KAl9O14 (P21/c): theory against experiment

Volume: experiment: 10.78 Å³/atom (298 K, diffraction) | calculated: r2SCAN 10.81 Å³/atom